Crystal  Space group  Case  Theory  Remark  Result  lab value
PdF2 (001) surface  #205  10.5 Å film  PET-OMat-S (machine-learned potential)  doubtful: the cells may differ in a second way, such as a distortion that only some of them made, so their differences needn't come from the stated change  surface formation energy -0.25 J/m²  -
HfZrSe4  #11  -  optB88-vdW  doubtful: the gap is so narrow that the bands may be crossed or inverted  calculated band-gap energy 0.13 eV  -
WNbS2Se2  #156  selenium-site phosphorus (P_Se) (next to 3 Nb), 1 in 8  r2SCAN  doubtful: it includes the strain energy of another functional's geometry  ΔE_sub 1.66 eV  -
TiTaNbAl9  #42  neutral aluminum vacancy defect (Vac_Al) (next to 8 Al, 2 Ta and 2 Ti), 36-atom cell, from the pure elements  PET-OMAD-S (machine-learned potential)  -  E_form 2.26 eV  -
GeSnSSe (11-20) surface  #160  8.0 Å film  r2SCAN  -  ionization energy 4.94 eV  -
CoNiGe2  #31  -  BLYP  doubtful: it includes the strain energy of another functional's geometry  E_form -0.11 eV atom⁻¹  -
Mg2Zn2HF7  Cm  -  PBE  -  E_form -2.58 eV atom⁻¹  -
HfZrS4  #12  2D sheet, 1 layer  HSE06@PBE  -  calculated band-gap energy 2.23 eV  -
diamond-cubic Ge (001) surface  #227  10.0 Å film, hydrogen-capped  RPBE  -  surface formation energy with respect to the bulk and H2 molecules 0.637 J/m²  -
Cs4Sn3PbCl12  #229  -  MACE-MPA-0 (machine-learned potential)  -  compression modulus 23 GPa  -
Ni2MnSi  Fm-3m  neutral Si-on-Ni antisite, 32-atom cell, from the pure elements  PET-OMat-S (machine-learned potential)  -  E_form 1.51 eV  -
NbSiC2 (11-20) surface  #160  4.8 Å film  PBEsol  -  electronic density of states near the Fermi level (within about 0.2 eV) 0.269 states/eV per atom  -
MgZnO2  #160  zinc-site aluminum (Al_Zn), under +3% of biaxial strain in the (0001) plane ({111} on the underlying cubic axes), 1 in 7  PBE  -  cell parameter a 3.369 Å; lattice constant c 15.58 Å; average nearest-neighbor distance at the 4-coordinate dopant site 1.826 Å; volumetric strain based on volume per atom -0.050 %  -
RuNi2Si6 (110) surface  #71  9.5 Å film  RPBE  -  electronic density of states near the Fermi level (within about 0.2 eV) 0.364 states/eV per atom  -
alpha-cristobalite SiO2  P41212  neutral Si vacancy, 24-atom cell  PBE  -  calculated maximum bandgap in the neighbourhood of the Fermi energy 3.875 eV; calculated occupied-unoccupied gap 0.738 eV  undoped SiO2 (amorphous, fused silica): band gap = 9.0 eV (298 K)
Ta3CN2  Amm2  -  PBEsol  -  cell volume per atom 11.5 Å³ per atom  -
Ti6MoWC2N2  C2  -  PBE  -  mean separation ⟨d⟩ between tungsten and its 3 closest neighbors 2.068 Å; mean separation ⟨d⟩ between molybdenum and its 3 closest neighbors 2.073 Å  -
Al5GaSb6  #8  -  PBE  -  cell parameter a 7.629 Å; lattice parameter b 13.21 Å; lattice constant c 7.629 Å; volumetric mass density 4.283 g cm⁻³; average nearest-neighbor distance ⟨dNN⟩ 2.696 Å; angle β between the conventional lattice vectors a and c 109.5 °  -
chalcopyrite ZnSiP2  #122  -  LDA  -  volumetric mass density 3.532 g cm⁻³; average nearest-neighbor distance ⟨dNN⟩ 2.263 Å; cell parameter a 5.305 Å; lattice constant c 10.38 Å; mean separation ⟨d⟩ between silicon and its 4 closest neighbors 2.244 Å  density = 3.35 g/cm³ (chalcopyrite, pycnometric), a = 5.399, c = 10.435 Å (chalcopyrite, single crystal, 298 K, mean of two crystals)
CoSn2  #140  -  PBEsol  -  cell parameter a 6.278 Å; lattice constant c 5.399 Å; volumetric mass density 9.249 g cm⁻³; average nearest-neighbor distance ⟨dNN⟩ 2.701 Å; shortest interatomic contact 2.700 Å  a = 6.361, c = 5.452 Å (C16 (CuAl2 type), X-ray diffraction)
AuCuSn2 (11-20) surface  #164  6.5 Å film  LDA  -  E_vac − EF 4.45 eV  -
B2 KCl (110) surface  #221  10.6 Å film  LDA  -  ionization energy 5.79 eV  KCl (Fm-3m): ionisation energy = 8.6 eV (slow-electron absorption)
TeO3 (100) surface  #62  7.9 Å film  PBE  -  average nearest-neighbor distance ⟨dNN⟩ 1.886 Å; slab thickness between the outermost nuclei 8.519 Å; shortest interatomic contact 1.780 Å  -
Ge2Si3C3Sn2  P3m1  N substituting for C (site 1 of 3), 1 in 9  PET-OMAD-S (machine-learned potential)  -  ΔE_sub -0.85 eV  -